DFT results

crystal & symmetry & system & theory & result & measured \\
\hline
SnBiSbTe4 & - & sheet & PBE & theoretical band gap 0.7 eV & - \\
B1 barium monoselenide & - & at 0.5 GPa & PBEsol & harmonic mean of the directional hole effective masses 0.457 m₀; melting temperature Tm 2183 K & BaSe (Fm-3m) at ambient pressure: melting point = 2053 K \\
AuBr & P42/ncm & -4.5% uniaxial strain along [100], other dimensions held & PBE+D3(BJ) & strain energy Es 5.439 meV/atom; uniaxial normal stress (compression negative) -1.518 GPa & - \\
Ge2N2O & Cmc21 & -1.5% uniaxial strain along [001], other dimensions held & PBE0@PBE & theoretical band gap 5.2 eV & - \\
ordered Sn₀.₅Si₀.₅O₂ & P2, #3 & - & MACE-MPA-0 (machine-learned potential) & ΔEf -2.2 eV/atom & - \\
HfPtS₄ & P2/m, #10 & -2.4% biaxial strain in the (100) plane & optB88-vdW & volume 20 Å³ per atom & - \\
BaSrZr2O6 & I-42m & - & PBE & ΔEf -3.3 eV/atom & - \\
C₂SiTi & P3m1, #156 & - & RPBE & harmonic mean of the directional hole effective masses 0.327 m₀ & - \\